First-principles data

Formula, Method, Volume [Å³ per atom], measured
rock-salt rubidium bromide, LAK, 41, volume 40.65 Å³/atom (diffraction)